First-principles data

At the r²SCAN level, the lead cobalt zinc sulfide Pb2CoZnS4 (space group P4/mmm) shows a mean density of states in a window of roughly ±0.2 eV centred on EF of 0.393 states/eV per atom, a spin polarisation of the electronic states near the Fermi level of -74.23 % and a highest spin magnetic moment among all atomic sites of 1.745 Bohr magnetons.
At the GGA-PBE level, the magnesium iron oxide MgFeO3 (space group R-3) ((0001) plane strained biaxially by +4.5%, remaining dimensions unchanged) shows a mean density of states in a window of roughly ±0.2 eV centred on EF of 0.631 states/eV per atom, a spin polarisation of the electronic states near the Fermi level of -100 %, a highest spin magnetic moment among all atomic sites of 1.748 Bohr magnetons, an E(ε) − E(0) of 47.20 meV atom⁻¹ and an average in-plane stress (σxx + σyy)/2 (tensile > 0) of 16.07 GPa.
At the GGA-PBE level, BaNiS2 (space group P4/nmm) (+2% uniaxial strain along [001], other dimensions held) shows a mean density of states in a window of roughly ±0.2 eV centred on EF of 0.508 states/eV per atom, an E(ε) − E(0) of 2.409 meV atom⁻¹ and a σ (uniaxial, tension positive) of 1.809 GPa.
At the LDA+SOC level, intermetallic NbW3 (space group Cmmm) shows a mean density of states in a window of roughly ±0.2 eV centred on EF of 0.406 states/eV per atom and an average Fermi velocity of 7.003 10⁵ m/s.
At the PBE+D3(BJ) level, VPtSSe3 (space group P3m1) (-4.5% (0001) biaxial strain) (remark: doubtful: the average over energy may be far from the value at the Fermi level itself, and can even change the other way) shows a mean density of states in a window of roughly ±0.2 eV centred on EF of 0.469 states/eV per atom.
Experimentally, TaSe2 (P63/mmc) has a plasma energy of 0.746 eV (single crystal, along c, polarised reflectivity). At the PBE+D3(BJ) level, 3R-TaSe2 (space group R3m) (started as R3m (form 1)) shows a mean density of states in a window of roughly ±0.2 eV centred on EF of 0.784 states/eV per atom, an average Fermi velocity of 2.760 10⁵ m/s, a ħω_p (directional average) of 2.915 eV, a bare in-plane plasma frequency ωp,ab of 3.452 eV, an unscreened plasma frequency along c of 1.290 eV and a direction-averaged ρλ of 17.10 10⁻¹⁶ Ω m².
According to rSCAN, MgSiAs2 (space group R-3m) (+3% biaxial strain in the (0001) plane, other dimensions held) has a mean density of states in a window of roughly ±0.2 eV centred on EF of 0.453 states/eV per atom, an average Fermi velocity of 5.657 10⁵ m/s, an E(ε) − E(0) of 19.87 meV atom⁻¹ and an average in-plane stress (σxx + σyy)/2 (tensile > 0) of 5.205 GPa.
At the rVV10 level, Sn2SiC (space group R3m) (at 2 gigapascals) shows a mean density of states in a window of roughly ±0.2 eV centred on EF of 0.429 states/eV per atom and an average Fermi velocity of 6.657 10⁵ m/s.
At the GGA-PBEsol level, Al (space group Fm-3m) (+2% uniaxial strain along [111], other dimensions held) shows a mean density of states in a window of roughly ±0.2 eV centred on EF of 0.397 states/eV per atom, an average Fermi velocity of 15.10 10⁵ m/s, an E(ε) − E(0) of 1.936 meV atom⁻¹ and a σ (uniaxial, tension positive) of 2.458 GPa.
According to vdW-DF2, SbNbTe4 (space group P-6m2) (uniaxial [1-100] strain of +2.4%, laterally clamped) has a mean density of states in a window of roughly ±0.2 eV centred on EF of 0.900 states/eV per atom.
According to GGA-PBEsol, Hf2CN (space group P4/mmm) (-2.4% biaxial strain in the (001) plane, other dimensions held) has a mean density of states in a window of roughly ±0.2 eV centred on EF of 0.211 states/eV per atom, an average Fermi velocity of 9.196 10⁵ m/s, an E(ε) − E(0) of 33.01 meV atom⁻¹ and an average in-plane stress (σxx + σyy)/2 (tensile > 0) of -19.90 GPa.
According to LDA, TiSi (space group Cmmm) (+1.5% biaxial strain in the (001) plane) has a mean density of states in a window of roughly ±0.2 eV centred on EF of 0.546 states/eV per atom, an E(ε) − E(0) of 4.202 meV atom⁻¹ and an average in-plane stress (σxx + σyy)/2 (tensile > 0) of 3.241 GPa.
At the GGA-PBE level, NiAs-type AlAs (space group P63/mmc) shows a mean density of states in a window of roughly ±0.2 eV centred on EF of 0.214 states/eV per atom, an average Fermi velocity of 6.509 10⁵ m/s and a relative energy vs. the wurtzite polymorph of 240.1 meV atom⁻¹.
At the RPBE level, antiperovskite Co3InN (uniaxial [111] strain of +2%, laterally clamped) shows a mean density of states in a window of roughly ±0.2 eV centred on EF of 0.557 states/eV per atom, a spin polarisation of the electronic states near the Fermi level of -50.01 %, a highest spin magnetic moment among all atomic sites of 1.027 Bohr magnetons, an E(ε) − E(0) of 3.991 meV atom⁻¹ and a σ (uniaxial, tension positive) of 5.576 GPa.
At the revPBE level, platinum shows a mean density of states in a window of roughly ±0.2 eV centred on EF of 1.847 states/eV per atom and an average Fermi velocity of 4.201 10⁵ m/s.
At the r²SCAN level, the tantalum tungsten sulfide TaWS4 (space group P-6m2) (+1% (0001) biaxial strain) shows a mean density of states in a window of roughly ±0.2 eV centred on EF of 0.388 states/eV per atom.